{"compound": "MnSnF6 (manganese tin fluoride)", "space_group": "R-3", "method": "Boltzmann equation in r2SCAN+rVV10", "remark": "without scattering by spins", "ratio of the best direction's lattice thermal conductivity to the worst's at 300 K by the Boltzmann equation in r2SCAN": 1.39, "lattice thermal conductivity in its worst direction at 300 K by the Boltzmann equation in r2SCAN [W/(m K)]": 4.02, "mean lattice thermal conductivity in r2SCAN with dispersion forces at 300 K [W/(m K)]": 4.55}
{"compound": "Zr3AlO", "space_group": "Pm-3m", "method": "DFT-PBEsol", "energy of formation [eV per atom]": -1.3}
{"compound": "thortveitite (Sc2Si2O7)", "space_group": "C2/m", "method": "Boltzmann equation in the hybrid HSE06", "share of the lattice thermal conductivity that is tunnelling between modes at 300 K by the Boltzmann equation in HSE06 [%]": 3.97, "ratio of the best direction's lattice thermal conductivity to the worst's at 300 K by the Boltzmann equation in HSE06": 1.18, "lattice thermal conductivity in its worst direction at 300 K by the Boltzmann equation in HSE06 [W/(m K)]": 9.71, "mean width of the phonons, as a share of their frequency, at 300 K by the Boltzmann equation in HSE06 [%]": 1.74, "mean lattice thermal conductivity at 300 K by the Boltzmann equation in HSE06 [W/(m K)]": 10.51, "mean lattice thermal conductivity in HSE06 at 300 K in grains of 20 nm [W/(m K)]": 4.35, "expt.": "thermal conductivity 9.3 W/(m K) (polycrystal, 295 K, steady-state thermoreflectance)"}
{"compound": "LiTi4N5 (lithium titanium nitride)", "space_group": "I4/m", "method": "DFT-PBEsol", "net moment [μB per atom]": 0.0}